formula; space group; system; functional; remark; result; lab value
2H-NaTaS2; -; temperature: 300; DFT-r2SCAN; -; "4-phonon to total scattering rate ratio for heat-carrying modes (phonon BTE, r2SCAN, 300 K) 7 %; Λ at κ_cum/κL = 0.5 (r2SCAN phonon BTE, 300 K) 68.5 nm"; -
tetragonal potassium zinc arsenide KZn2As2; #139; -; DFT-PBEsol; -; formation energy from the elements -0.31 eV/atom; -
LaTbO3; P3m1; -; a learned potential, Reuss's bound at 300 K, on a structure that the potential relaxed and DFT didn't; -; Reuss bulk modulus at room temperature from a machine-learning interatomic potential 122.4 GPa; -
cubic Hg3Se2Br2; #199; -; r2SCAN+rVV10; -; volume 29.1 Å³ per atom; Hg3Se2Br2 (C2/m): volume 28.79 Å³/atom (diffraction)
monoclinic Bi2ICl; #12; temperature: 600, bands: hse06, doping: 20; Boltzmann transport with scattering in proportion to the density of states (r2SCAN's bands fitted to HSE06's, with spin-orbit coupling); -; "Seebeck coefficient α with DOS-proportional scattering at an n-type carrier density of 10²⁰ cm⁻³ and 600 K -19 μV/K; p-type Seebeck coefficient S (10²⁰ cm⁻³, 600 K, DOS-proportional scattering) 25 μV/K"; -
trigonal intermetallic Tm2ZnGa3; #156; -; PBEsol, at 300 K with vibrations; -; PBEsol volume at room temperature including vibrational effects 18.93 Å³ per atom; -
hexagonal intermetallic Li2TmZn4; #194; -; DFT-r2SCAN; -; "r2SCAN full-QHA average linear CTE at room temperature 19.1 10⁻⁶/K; fraction of the positive contribution to thermal expansion canceled by modes with negative Grüneisen parameters at room temperature (r2SCAN) 12 %; Young's modulus times the square of the r2SCAN mean linear thermal expansion coefficient at room temperature 19.3 J/(m³ K²)"; -
orthorhombic lead zirconium oxide PbZrO3; #62; -; r2SCAN+rVV10; -; formation energy from the elements -2.75 eV/atom; -
KCu2Te2; I4/mmm; -; DFT-r2SCAN; -; formation energy from the elements -0.50 eV/atom; -
monoclinic Rb2ZrS2F2; #12; -; r2SCAN+rVV10; -; volume 22.9 Å³ per atom; -
TaSiTe; P4/nmm; -; r2SCAN+rVV10, for the best-conducting or the mean polarisation; above a zero of ε1 at 1.33 eV that is too damped to count; lowest plasmon energy (best-conducting or mean polarization) 19.21 eV; -
orthorhombic barium nickel germanide BaNi2Ge2; #62; -; DFT-r2SCAN; -; volume 20.5 Å³ per atom; -
rhombohedral cesium niobium technetium oxide Cs2Nb3TcO12; #160; -; DD-r2SCANH with spin-orbit coupling; -; calculated band-gap energy 3.08 eV; -
hexagonal rubidium lithium aluminum fluoride Rb2LiAlF6; #186; -; DFT-r2SCAN; -; formation energy from the elements -3.46 eV/atom; -
cubic calcium rhodium germanide Ca3Rh4Ge4; #217; -; DFT-PBEsol; -; "electron-phonon resistivity at room temperature along the direction of highest conductivity 67.06 uOhm cm; ratio of the largest to the smallest principal resistivity 1.00; resistivity due to phonon scattering at 77 K, calculated with Ziman's formula 11.52 uOhm cm; temperature coefficient of the phonon-limited resistivity at room temperature 0.36 % per K; Drude relaxation time at room temperature 11.4 fs; Drude plasma frequency ωp from PBEsol 2.53 eV"; -
monoclinic zirconium sulfide Zr2S3; #12; -; r2SCAN, from the optical spectrum; -; Drude plasma frequency 3.91 eV; -
monoclinic palladium bismuth sulfide Pd3Bi2S2; #12; -; DFT-r2SCAN; -; "transport spin polarization (negative if minority spins dominate) 0.0 %; minimum directional plasma frequency 2.81 eV; maximum plasma frequency over all directions 4.10 eV; ρ0λ 24.9 10⁻¹⁶ Ω m²; (ρλ)_min (best transport axis) 19.3 10⁻¹⁶ Ω m²; ρ0λ along the worst transport axis 39.2 10⁻¹⁶ Ω m²"; -
trigonal intermetallic Ta2Re; #164; -; DFT-r2SCAN; -; formation energy from the elements -0.29 eV/atom; -
cubic rubidium sodium scandium iodide Rb2NaScI6; #225; -; r2SCAN+rVV10; -; "calculated density 4.03 g cm⁻³; decomposition energy ΔEd (compound minus competing phases) 37 meV per atom; cohesive energy 3.10 eV/atom"; -
tetragonal lithium copper phosphide Li3Cu2P2; #115; wavelength: 633, thickness: 10; DFT-PBEsol; -; "minimum principal-axis plasma energy ħω_p,min 4.41 eV; ratio of the second-largest to the largest principal plasma energy 1; energy width ΔE of the transparent range above the lowest plasmon resonance 0.90 eV; optical reflectivity at a wavelength of 633 nm 6 %; Q_LSP (−ε′/ε″) at 633 nm 0.00; perceptual lightness L* 46"; -
orthorhombic intermetallic LiCa2Pt2; #71; -; DFT-r2SCAN; -; volume 20.8 Å³ per atom; -
NaPtB; P-6m2; wavelength: 633, thickness: 10; DFT-PBEsol; -; "minimum principal-axis plasma energy ħω_p,min 3.34 eV; ratio of the second-largest to the largest principal plasma energy 1; energy width ΔE of the transparent range above the lowest plasmon resonance 0.00 eV; optical reflectivity at a wavelength of 633 nm 56 %; Q_LSP (−ε′/ε″) at 633 nm 1.74; perceptual lightness L* 62"; -
Li2MoO3; P-1; -; r2SCAN+U; -; formation energy from the elements -2.13 eV/atom; -
Nb2PdAl3; P63/mmc; -; r2SCAN+rVV10; -; formation energy from the elements -0.64 eV/atom; -
trigonal strontium calcium nitride SrCa2N2; #164; -; DFT-r2SCAN; -; r2SCAN electronic dielectric constant 5.50; -
GeO2; I4/mcm; gap: G0W0; the Bethe-Salpeter equation (on r2SCAN's bands); -; "BSE binding energy of the lowest singlet exciton 0.522 eV; energy of the first bright exciton relative to the lowest singlet exciton 0.000 meV; total oscillator strength of the lowest bright exciton 1.71 per nm³; f_osc (first bright exciton, optimal polarization) 2.6 per nm³; exciton singlet–triplet splitting 254.3 meV"; -
Rb2NaBiF6; Fm-3m; -; DFT-HSE06; -; calculated band-gap energy 6.43 eV; -
YTe2S; Cmcm; -; r2SCAN+rVV10; -; formation energy from the elements -1.29 eV/atom; -
cubic lithium rhodium phosphide LiRh2P; #225; -; linear response in PBEsol; -; λ 0.28; -
NaMgCoH6; F-43m; -; DFT-r2SCAN; -; "calculated density 2.26 g cm⁻³; decomposition energy ΔEd (compound minus competing phases) 156 meV per atom; cohesive energy 2.53 eV/atom"; -
tetragonal barium platinum phosphide BaPt3P; #129; -; the learned potential PET-MAD, at its own relaxed structure and not DFT's; -; "MLIP-relaxed volume 19.42 Å³ per atom; MLFF-predicted E_form after MLFF relaxation -0.866 eV/atom; ΔE_MLIP vs. competing phases (all phases MLIP-relaxed) 58 meV per atom"; -
I-AuBr; -; temperature: 300, carriers: electrons, doping: 19; phonons at Γ and the response to a field (r2SCAN+D4); -; "static dielectric constant used in AMSET 5.4; effective polar-optical-phonon (POP) energy 12 meV"; -